compound & space group & system & functional & remark & result & measured \\
\hline
Ga$_{2}$BPAs$_{2}$ & Imm2, No. 44 & - & PET-OMAD-S (machine-learned potential) & - & lowest zone-centre optic mode frequency (negative when imaginary) 76.18 cm-1 & - \\
ScGa$_{5}$B$_{2}$N$_{8}$ & P3m1, No. 156 & same cell size and shape as ScAl$_{5}$B$_{2}$N$_{8}$ & PBEsol & - & conduction-band effective mass 0.78 m0 & - \\
FeCoNi2B4 & Pm & - & PBEsol & - & unit-cell edge length a 3.891 Å; cell length b 2.986 Å; c 5.300 Å; D$_{calc}$ 7.429 g/cm3; average distance from each atom to its closest neighbor 1.943 Å; lattice angle β of the conventional cell 90.90 ° & - \\
GdNaS$_{2}$ & R$\bar{3}$m, No. 166 & - & revPBE0 & - & total magnetic moment per atom 1.75 Bohr magnetons per atom & saturation moment per atom 1.8 μB (powder, 0.5 K, SQUID magnetometry) \\
NaCa$_{3}$Ta$_{2}$O$_{9}$ & P$\bar{3}$m1, No. 164 & same cell size and shape as NaBa$_{3}$Ta$_{2}$O$_{9}$ & LDA & - & DOS near E$_{F}$ (about ±0.4 eV) 0.527 states/eV per atom & - \\
AuBSe$_{2}$ & I$\bar{4}$2d, No. 122 & - & HSE06 & - & formation energy 0.01 eV/atom & - \\
Rh3Ni3Ru2Al8 & P4/mmm & - & WC & doubtful: it includes the strain energy of another functional's geometry & formation energy -0.83 eV/atom & - \\
Sc$_{3}$AlO$_{6}$ & R3, No. 146 & - & evGW0@r2SCAN & - & computed E$_{g}$ 7.29 eV & - \\